Simulation summary

Formula; Symmetry; Functional; Result; lab value
cinnabar-type HgTe; -; HSE06 with spin-orbit coupling; "E_g (HSE06+SOC) 0.89 eV; VBM spin splitting (HSE06) 54 meV; linear-in-k spin-splitting parameter of the valence band edge from HSE06 0.68 eV Å; HSE06 Rashba fraction of the VBM spin texture 0.00 %; proportion of spin along one axis at the top of the valence band (HSE06 functional) 41 %; overall uniaxial spin fraction at the valence band maximum in HSE06 41 %"; HgTe (F-43m): band gap = 0.0 eV (300 K)
BiInS3; P21/m; HSE06 with spin-orbit coupling; "E_g (HSE06+SOC) 1.39 eV; VBM spin splitting (HSE06) 0.000 meV; linear-in-k spin-splitting parameter of the valence band edge from HSE06 0.00 eV Å; HSE06 Rashba fraction of the VBM spin texture 0.00 %; CBM spin splitting (HSE06) 0.000 meV; coefficient of the k-linear term in the conduction-band-edge spin splitting calculated with HSE06 0.00 eV Å"; BiInS3 (Pnma): band gap = 1.3 eV (film, 500 nm, optical absorption)
ZB InAs; -; HSE06 with spin-orbit coupling; "E_g (HSE06+SOC) 0.30 eV; HSE06 valence-band split-off energy 0.389 eV; VBM spin splitting (HSE06) 0.000 meV; CBM spin splitting (HSE06) 0.000 meV; coefficient of the k-linear term in the conduction-band-edge spin splitting calculated with HSE06 0.00 eV Å; proportion of Rashba-type spin texture at the CB edge calculated with HSE06 0.00 %"; band gap = 0.35 eV (300 K)
CdSnSbAs; Cc; HSE06 with spin-orbit coupling; E_g (HSE06+SOC) 0.00 eV; -